DFT results

When InAl2PAs2 [I-4m2] (-3% uniaxial strain along [110]) is calculated with M05, the theoretical E_gap is 2.77 eV.

When HfSn2S5Se [Cm] (-4.5% uniaxial strain along [001]) is calculated with HSE06+D3(BJ), the theoretical E_gap is 1.41 eV.

We ran GW (G₀W₀@r2SCAN) on CdB2GeO6 [No. 148] and found that its theoretical E_gap is 5.97 eV.

We ran DFT-LDA on Li2GaO2F [No. 164] and found that its theoretical E_gap is 4.67 eV.

We ran optPBE-vdW on ScZrN2 [P4/mmm] (-1.5% uniaxial strain along [110], other dimensions held) and found that its theoretical E_gap is 0.00 eV.

We ran SCAN on ZrTiSi [No. 129] and found that its theoretical E_gap is 0.00 eV.

When HfTiWPd [No. 99] is calculated with HSE, the theoretical E_gap is 0.00 eV.

We ran HSE06+D3(BJ) on CdO [No. 62] (fixed HgO cell) and found that its theoretical E_gap is 0.97 eV. Measurements on unstrained CdO (Fm-3m) find an optical gap of 2.5 eV.

We ran r2SCAN0 on RbHgBiF6 [No. 149] and found that its theoretical E_gap is 6.00 eV.

We ran HSE12s on ordered Ta0.5Nb0.5W0.5Mo0.5 [No. 139] and found that its theoretical E_gap is 0.00 eV.

We ran RS-DDH on KMgBi [No. 129] (at p = 2 GPa) and found that its theoretical E_gap is 1.34 eV. In the lab, KMgBi (P4/nmm) at ambient pressure shows a band gap of 0.02 eV (single crystal, 5.2 K, scanning tunnelling spectroscopy).

We ran r2SCAN+rVV10 on LaNi2B2C [No. 139] (fixed LaIr2B2C cell) and found that its theoretical E_gap is 0.00 eV.